Calculated properties

| Formula | Space group | System | expt. | Functional | Remark | Calculated band-gap energy [eV] |
|---|---|---|---|---|---|---|
| WTiC2 | - | thin (11-20)-oriented layer, about 8 Å thick ({110} on the underlying cubic axes), with Hf for the outermost Ti | - | PBE | - | 0.00 |
| Sr6PbSnO2 | P4/mmm | - | - | PBE+D3 | - | 0.00 |
| cadmium chloride | R-3m | 2D slab, 4 layers | bulk CdCl2 (R-3m): band gap 6.4 eV (single crystal, near-normal-incidence reflectance) | HSE06@PBE | - | 4.86 |
| HfSe | P-6m2 | (11-20) surface, 7.0 Å film | - | LDA | - | 0.00 |
| lithium aluminum hydride | P-43m | (110) surface, 14.2 Å film | - | PBEsol | - | 3.26 |
| SrZnPF | - | thin (100)-oriented layer, about 8 Å thick, with Cd for the outermost Zn | - | optB88-vdW | - | 0.43 |
| YFe2Si2 | I4/mmm | (100) surface, 7.8 Å film | - | revPBE | doubtful | 0.00 |
| ordered W0.5Mo0.5Se2 | Pmmn | 2D slab, 2 layers | W0.5Mo0.5Se2 (monolayer, P63/mmc): optical gap 1.57 eV (monolayer, 300 K, photoluminescence) | r2SCAN+rVV10 | - | 1.28 |
| InGaPSb | P3m1 | (11-20) surface, 4.3 Å film | - | PBE | - | 1.43 |
| α-Sr2CrO4 | I4/mmm | (001) surface, 6.3 Å film | Sr2CrO4 (I4/mmm): band gap 0.3 eV (film, in-plane optical conductivity) | PBE | - | 0.00 |
| ordered AlP0.5As0.5 | Pmn2_1 | (100) surface, 3.9 Å film | - | PBEsol | - | 2.02 |
| Ca2PbO4 | Pbam | - | band gap 2.94 eV (orthorhombic, powder) | HSE06@PBE | - | 2.72 |
| GaAlPSb | P3m1 | (11-20) surface, 6.1 Å film | - | HSE06+D3(BJ) | - | 1.03 |
| 15R-zinc sulfide | - | (11-20) surface, 5.7 Å film | bulk ZnS (cubic, F-43m): band gap 3.8 eV (single crystal) | PBEsol | - | 2.66 |
| full-Heusler MnFe2Si | - | - | - | PBEsol | - | 0.00 |
| Mg2ZnO3 | Immm | (001) surface, 9.1 Å film | - | PBEsol0 | - | 3.51 |
| RuIr2NiSi8 | Cmmm | - | - | vdW-DF-cx | - | 0.00 |
| hafnium germanate | Cmmm | - | - | BLYP | - | 1.54 |
| hafnium nitride | I4/mmm | - | HfN (Fm-3m): band gap 0 eV (a metal, no gap) | RPBE | - | 0.00 |
| Sn3GeTe2S2Se4 | - | 2D slab | - | PW91 | - | 0.00 |
| C14 HfAl2 | - | (10-10) surface, 9.1 Å film | - | PBEsol | - | 0.00 |
| IrPt | - | thin (010)-oriented layer, about 8 Å thick, with Ag for the outermost Ir | - | r2SCAN | - | 0.00 |
| SnGe2Bi3Sb3Se12 | - | 2D slab | - | revPBE | - | 0.00 |
| MnNi3 | - | (111) film, about 8 Å thick, with Pt for the outermost Ni | - | WC | - | 0.00 |